Computed values

tetragonal Au2 S4 Si1 Zn1 in I-42m, pressure: 2 GPa
functional: DFT (r2SCAN)
harmonic mean of the directional hole effective masses: 0.353 m₀

Li2SrSnS4 in I-42m, at 1 GPa
functional: optB88-vdW
harmonic mean of the directional hole effective masses: 0.825 m₀

In3Al2P5 in I-4m2, +2% biaxial strain in the (001) plane, other dimensions held
functional: DFT (PBEsol)
harmonic mean of the directional hole effective masses: 0.215 m₀
elastic strain energy: 9.129 meV/atom
average in-plane stress (σ_xx + σ_yy)/2 (tensile > 0): 3.039 GPa

rhombohedral Cs3 F12 In2 Li2 Rb1 in R3m
functional: rev-vdW-DF2
remark: doubtful
harmonic mean of the directional hole effective masses: 5.630 m₀

trigonal Ga2 O6 Sc1 Y1 in P-3m1
functional: DFT (PBEsol)
harmonic mean of the directional hole effective masses: 1.141 m₀

YAg2ScH8 in I-4
functional: DFT-LDA
harmonic mean of the directional hole effective masses: 0.354 m₀

monoclinic Al1 La1 O8 Ta2 in P2
functional: DFT (PBEsol)
remark: doubtful
harmonic mean of the directional hole effective masses: 2.235 m₀

orthorhombic Li1 Na5 S6 in Amm2
functional: DFT (r2SCAN)
harmonic mean of the directional hole effective masses: 0.951 m₀

rhombohedral Br1 Cl1 K2 O6 in R3m, +2.4% [1-100] uniaxial strain
functional: DFT-LDA
harmonic mean of the directional hole effective masses: 2.447 m₀

hexagonal In2 S1 Se1 in P-6m2
functional: r²SCAN+D4
harmonic mean of the directional hole effective masses: 0.255 m₀

monoclinic S3 Sb4 Se3 in Pm, +2.4% (001) biaxial strain
functional: PBE+D3(BJ)
harmonic mean of the directional hole effective masses: 0.933 m₀
elastic strain energy: 7.045 meV/atom
average in-plane stress (σ_xx + σ_yy)/2 (tensile > 0): 1.857 GPa

monoclinic Ga1 In2 N4 Sc1 in C2/m
functional: DFT (PBEsol)
remark: doubtful
harmonic mean of the directional hole effective masses: 0.669 m₀

layered perovskite strontium orthotitanate
functional: PW91
harmonic mean of the directional hole effective masses: 1.508 m₀

tetragonal AuBr (gold(I) bromide) in I41/amd, pressure: 2 GPa
functional: DFT (r2SCAN)
harmonic mean of the directional hole effective masses: 0.470 m₀

half-Heusler LuNiSb in F-43m
functional: DFT (PBE)
remark: doubtful: the gap is so narrow that the bands may be inverted
harmonic mean of the directional hole effective masses: 0.241 m₀
measured: hole mass = 1.2 m_e (300 K, density-of-states mass)

CdCl2-type nickel chloride, -1% (0001) biaxial strain
functional: DFT-LDA
harmonic mean of the directional hole effective masses: 1.190 m₀
largest single-site spin moment (m_max): 1.411 μB
measured: unstrained NiCl2 (CdCl2 type, R-3m): ordered moment = 2.11 μB (for Ni)